Crystal	Space group	System	Theory	Remark	Result	measured
Ba3CaTb8Pd4O20	I4/m	-	r²SCAN	-	heat of formation -2.96 eV per atom	-
monoclinic intermetallic Ba2PtAg	P2_1/m, #11	-	r²SCAN	-	net magnetic moment μ 0.00 μB/atom	-
LaB4N5	Pmn21	-	r2SCAN+rVV10	-	net magnetic moment μ 0.00 μB/atom	-
ZrO2: monoclinic ZrO2 with 2 O, 1 Si and 1 H added, and 1 Zr removed, in charge state −1, structure 38af7c	-	-	r²SCAN	-	energy relative to the starting structure -0.08 eV	-
Mg2Zr5C4N2	R-3m	-	r²SCAN	-	net magnetic moment μ 0.00 μB/atom	-
monoclinic vanadium iron arsenide VFeAs2	P2_1/m, #11	-	r²SCAN	-	net magnetic moment μ 0.00 μB/atom	-
monoclinic BaSrSi2O6	P2_1, #4	-	r²SCAN	-	heat of formation -3.22 eV per atom	-
trigonal BeAl2O4 (beryllium aluminate)	P-3m1, #164	-	r²SCAN	-	V/N 8.2 A^3/atom	BeAl2O4 (Pnma): volume = 8.14 Å³/atom (diffraction)
monoclinic Gd2(CN2)3	C2/m, #12	-	r²SCAN	-	V/N 13.2 A^3/atom	-
tetragonal lithium palladium hydride Li3Pd2H2	I4/mmm, #139	-	r²SCAN	-	heat of formation -0.41 eV per atom	-
NV⁻ in diamond with cap Ge, 3.55% ¹³C	-	-	r2SCAN with core polarisation	-	contact hyperfine parameter a for ¹³C on site C1 161 MHz	-
ZnTe, doped with 10^16.7 cm⁻³ As, grown at 650 °C with anion share 0.2	-	-	HSE (33% exact exchange) defect energies in mass action	-	log10 p (cm^-3) 16.68; log₁₀(solubility/cm⁻³) 19.04; dopant chemical potential relative to saturation -0.860 eV	-
ThCr2Si2-type BaPd2As2 (103)	-	-	r²SCAN	-	work function Φ 3.42 eV	-
Ba2BiInO6	I4/mmm	-	r²SCAN	-	theoretical electronic band gap 0.08 eV	-
cubic intermetallic Ni3CuAl4	Im-3m, #229	-	GGA-PBE	-	heat of formation -0.55 eV per atom	-
SrLaGa	Cmcm	(010) surface	GGA-PBE	-	work function Φ 2.42 eV	-
tetragonal uranium nickel carbide U2NiC2 (110)	I4/mmm, #139	-	RPBE	on (110), nearest to C and U	RPBE energy of N2 fragments coadsorbed on neighboring sites -2.08 eV	-
rhombohedral ordered Ba0.25Ca0.75Te	R-3m, #166	-	the study of doping limits (r2SCAN+rVV10, against HSE06's band edges)	-	p-type Fermi-level pinning energy above the valence-band maximum -0.75 eV; n-type doping limit below the conduction band minimum -1.10 eV; max(n-type doping limit below CBM, p-type doping limit above VBM) -0.75 eV	-
alpha-zinc pyrovanadate	-	-	r²SCAN	-	net magnetic moment μ 0.00 μB/atom	-
rhombohedral europium iron fluoride EuFeF6	R-3, #148	-	r²SCAN	-	particle elongation (Gibbs–Wulff construction) 1.06; Wulff shape flatness 1; weighted surface energy of the Wulff shape 0.59 J m-2; formation energy of a 5 nm nanoparticle -3.156 eV per atom	-
Si–Si dimer with H2N– on the left atom and –CH3 on the right under +1.5% applied strain	-	-	GGA-PBE	-	energy cost of strain and steric crowding 0.19 eV per dimer; ionization energy EI 3.66 eV	-
tetragonal intermetallic Ru2CuAl3	P4/mmm, #123	-	LDA	-	net magnetic moment μ 0.00 μB/atom	-
Ba3Cu2Au2	Imm2	-	GGA-PBE	-	V/N 31.1 A^3/atom	-
tetragonal sodium thallium copper oxide Na2TlCuO2	I4/mmm, #139	-	r2SCAN+rVV10	-	density 6.06 g cm⁻³; formation energy with respect to competing phases 35 meV per atom; cohesive energy Ec 3.47 eV per atom	-